Calculated properties

We ran PBE on monoclinic LuTiTaO$_{6}$ (Cc) and found that its volume is 11.8 Å³ per atom.

We ran r²SCAN on Mg3BN3 (P63/m) and found that its volume is 12.8 Å³ per atom. As measured, Mg3BN3 (P63/mmc) has a volume of 12.46 Å³/atom (diffraction).

We ran r²SCAN on C14 MoFe$_{2}$ and found that its crystal density is 8.81 g/cm3, its signed distance to the hull of all other phases (positive above) is 141 meV per atom, its cohesive energy of the solid is 4.85 eV/atom and its DOS at E$_{F}$ is 0.70 per eV per atom.

When cubic LiScPb (F$\bar{4}$3m) is calculated with HSE06, the calculated direct band gap is 1.42 eV.